DFT results

* magnesium metasilicate post-perovskite (Cmcm), Cr_Si, Cr doping level: 8.33%: r²SCAN-L (remark: doubtful) calculated largest spacing between adjacent energy levels near the Fermi level 1.252 eV [experiment: undoped MgSiO3 (enstatite, Pbca): band gap 8.8 eV (300 K, normal-incidence specular reflectance)]
* CdCl2-type cobalt(II) chloride, 2D sheet, number of layers: 1: GW (G0W0@r²SCAN) calculated energy gap 4.78 eV [experiment: CoCl2 (R-3m): band gap 3.9 eV (film, 1 layer, scanning tunnelling spectroscopy at low temperature)]
* MgIn₂Ga₂ (P4/mbm): HSE06 hybrid DFT (remark: doubtful: it includes the strain energy of another functional's geometry) heat of formation 0.00 eV/atom
* Cu3Ga3Se2Te4 (C2): r2SCAN meta-GGA lattice parameter a 35.56 angstrom, unit cell dimension b 5.906 angstrom, lattice parameter c 5.890 angstrom, lattice parameter β (conventional cell) 99.28 deg
* AgSn5 (Cmmm): MS-B86bl mean density of states in a window of roughly ±0.2 eV centred on EF 0.478 states/eV per atom
* Ga₄Al₃Sb₇ (R3), Cd_Ga (site 2 of 2), 1-in-8 replacement: SOGGA substitution energy 0.73 eV
* Ti₂ZnN (P6₃/mmc): DFT-LDA mean density of states in a window of roughly ±0.4 eV centred on EF 0.569 states/eV per atom
* zircon scandium vanadate, Zn_V, 1-in-6 replacement: r2SCAN meta-GGA substitution energy 10.67 eV
* CeNi₉Si₂ (I4₁/amd): r²SCAN+rVV10 mean density of states in a window of roughly ±0.4 eV centred on EF 1.061 states/eV per atom
* Cd₃SnSe₄ (P4/mmm): BEEF-vdW mean density of states in a window of roughly ±0.4 eV centred on EF 0.161 states/eV per atom
* CaCu2Al2 (I4/mmm), Ga substituting for Al, 1 in 10: HISS mean density of states in a window of roughly ±0.4 eV centred on EF 0.369 states/eV per atom
* MgCuZn2Se4 (I-42m): PET-OMat-S (machine-learned potential) bulk modulus B 54 GPa
* Hf₅Sb₃ (Fmmm), V_Hf[0] (11-fold site), 32-atom cell, Hf-rich growth conditions: PET-OMAD-S (machine-learned potential) defect formation energy 1.84 eV
* Sr2In2Bi2As (C2/m), neutral As vacancy, 28-atom cell, from the pure elements: SCAN+rVV10 (remark: doubtful: it includes the strain energy of another functional's geometry) defect formation energy 1.84 eV
* Ti₆WAl₅ (Cmmm): r2SCAN meta-GGA heat of formation -0.36 eV/atom
* ordered Cd₀.₄Zn₀.₆S (100) surface (C2), film thickness 4.4 Å: DFT (PBEsol) calculated minimum direct band gap 1.260 eV
* YNi₁₁Si (C2/m): SOGGA mean density of states in a window of roughly ±0.4 eV centred on EF 1.572 states/eV per atom, degree of spin polarisation around EF -16.56 %, max. atomic spin moment ms 0.210 Bohr magnetons
* TiGe2 (P6222): DFT (PBEsol) volume 15.5 Å3/atom [experiment: TiGe2 (Fddd): volume 15.97 Å³/atom (diffraction)]
* ScBN₂ (11-20) surface (P3m1), film thickness 6.1 Å: vdW-DF-cx E_vac − E_CBM 1.20 eV
* ZrVGe (I4/mmm): r2SCAN meta-GGA heat of formation -0.74 eV/atom
* CrFe₄Ir (F-43m): HSE06 hybrid DFT (remark: doubtful) max. atomic spin moment ms 3.647 Bohr magnetons
* Zr₆NbRh₅ (C2/m): r2SCAN meta-GGA mean density of states in a window of roughly ±0.4 eV centred on EF 0.716 states/eV per atom
* Zr₅Te₄ (101) surface (I4/m), film thickness 7.2 Å: HSE06 hybrid DFT calculated energy gap 0.00 eV
* magnesium nitride (Mg₃N₂) (Ia-3), Se_Mg, 1-in-24 replacement: HSE06 hybrid DFT substitution energy 4.71 eV